Simulation summary

C23H25NO4 in No. 2 by mBEEF → calculated band gap 2.1 eV
Cu by CHGNet 0.3.0 (machine-learned potential) → longitudinal speed of sound in a polycrystal 4.879 km/s, transverse speed of sound in a polycrystal 1.867 km/s, elastic Debye temperature 276.7 K; vs expt.: longitudinal speed of sound 4.7 km/s (polycrystal, 293 K), transverse speed of sound 2.33 km/s (293 K, ultrasonic), Debye temperature 315 K (3-layer polytype, calorimetric, fitted where Cm = half of 3R)
GeH3BCl5PSi in No. 11, at 1 gigapascals by r2SCAN+D3(BJ) → volume 21 Å³/atom
Mn2NiSn3 intermetallic in No. 65 by BEEF-vdW → net moment 0.8 μB/atom
D1a Ni4W by HSE06 hybrid DFT → density of states within about 0.2 eV of the Fermi level 0.515 states/eV per atom, shear modulus (Hill average) 102.9 GPa, Young's modulus (Hill average) 272.4 GPa, elastic constant C11 360.1 GPa, elastic constant C12 188.6 GPa, elastic constant C13 218.5 GPa; vs expt.: Ni4W (alloy, Fm-3m): Young's modulus 253 GPa (film, nanoindentation)
SnZrSe2Te2 in No. 10 by PBEsol+SOC → density of states within about 0.2 eV of the Fermi level 0.429 states/eV per atom
AlGaBSb3 in No. 9, P1 ordering, 71% unlike pairs by r2SCAN meta-GGA → energy of formation 0.0 eV/atom
beryllium zinc telluride BeZnTe2 in No. 33 by DFT (PBEsol) (remark: doubtful) → mean electron mass 0.36 m_e
Hf2VIn intermetallic in No. 123 by N12 → bulk modulus 121 GPa
MnAg5 intermetallic in No. 65 by r2SCAN meta-GGA → density 9.632 g/cm³, mean distance to the nearest neighbour 2.876 Å, lattice constant a 4.088 Å, lattice constant b 12.30 Å, lattice constant c 4.073 Å, mean distance from the Ag site to its 12 nearest neighbours 2.892 Å
potassium lithium titanium chloride K2LiTiCl6 in No. 164 by optB88-vdW → net moment 0.1 μB/atom
SnGeCSi5 in No. 16, uniaxial strain ε = +1.5% along [001] by r2SCAN meta-GGA → longest distance from Si to its first shell of neighbours 2.366 Å, mean transverse strain -0.411 %
Al2In4P3As3 in No. 156 by DFT (PBEsol) → bulk modulus 66 GPa
cesium uranium oxide Cs2UO4 in No. 139 by SevenNet-0 (machine-learned potential) → energy of formation -2.7 eV/atom; vs expt.: formation enthalpy -1927.1 kJ/mol (powder, 298.15 K, from sulphate cycle, solution calorimetry)
ordered Ga2BiSe0.5S0.5 in No. 119 by r2SCAN+D3(BJ) → energy of formation -0.2 eV/atom
KTaF6 in P42/mcm by HSE06 hybrid DFT → energy of formation -3.4 eV/atom
Al6C3N2 in No. 166, uniaxial strain ε = -0.5% along [1-100] by GAM → energy relative to the unstrained cell 0.229 meV/atom, uniaxial stress, positive in tension -1.272 GPa
MgCuZn4O6 in P3 by DFT (PBEsol) → volume 12 Å³/atom
Hg2SiTe4 in No. 121 by r2SCAN meta-GGA → elastic constant C33 34.54 GPa, elastic constant C44 19.64 GPa, Poisson's ratio (Hill average) 0.287, longitudinal speed of sound in a polycrystal 2.582 km/s, transverse speed of sound in a polycrystal 1.412 km/s, elastic Debye temperature 143.7 K
C3H9ISn in P21/m by HSE06+D3 (remark: doubtful) → hole mass (harmonic mean over directions) 3.436 m_e
hafnium aluminum nitride HfAlN in No. 129 by PET-OMat-S (machine-learned potential) → elastic constant C44 89.12 GPa, Poisson's ratio (Hill average) 0.279, longitudinal speed of sound in a polycrystal 5.556 km/s, transverse speed of sound in a polycrystal 3.075 km/s, elastic Debye temperature 432.8 K
yttrium iridium telluride Y4IrTe3 in No. 139 by optB88-vdW → density of states within about 0.4 eV of the Fermi level 0.742 states/eV per atom
C6H5BrN2 in P-1, at 4 GPa by GLLB-SC (remark: doubtful) → mean electron mass 2.07 m_e
Ta7W intermetallic in No. 12, +4.5% shear deformation between [010] and [001] by PET-OMat-S (machine-learned potential) → energy relative to the unstrained cell 5.114 meV/atom, shear stress 2.073 GPa
Fe3Ge in Pm-3m, -2% uniaxial strain along [001] by DFT (PBEsol) → density 8.684 g/cm³, mean distance to the nearest neighbour 2.521 Å, shortest distance from Ge to its first shell of neighbours 2.521 Å, longest distance from Ge to its first shell of neighbours 2.557 Å, mean transverse strain 0.898 %
Ta5W3 intermetallic in No. 123, uniaxial strain ε = -2.4% along [001] by PET-OMAD-S (machine-learned potential) → energy relative to the unstrained cell 4.782 meV/atom, uniaxial stress, positive in tension -3.808 GPa
CaPb2Te3 in C2/m by r2SCAN meta-GGA → energy of formation -1.0 eV/atom
Ba2Fe2OSe2F2 in I4/mmm by HSE06 hybrid DFT → volume 19 Å³/atom; vs expt.: volume 19.08 Å³/atom (293 K, diffraction)
scandium indium nitride Sc4In3N7 in No. 139, I4/mmm ordering, 19% unlike pairs by r2SCAN meta-GGA → energy of formation -1.2 eV/atom
CsCuF6 in R-3 by r2SCAN meta-GGA → elastic constant C44 1.37 GPa, Poisson's ratio (Hill average) 0.369, longitudinal speed of sound in a polycrystal 2.384 km/s, transverse speed of sound in a polycrystal 1.085 km/s, elastic Debye temperature 143.3 K
Pb2Cd2SSe3 in R3m by MACE-MPA-0 (machine-learned potential) → volume 34 Å³/atom
B5AlN4P2 in No. 146, (0001) in-plane biaxial strain of +1% by HSE06 hybrid DFT → strain normal to the (0001) plane -0.558 %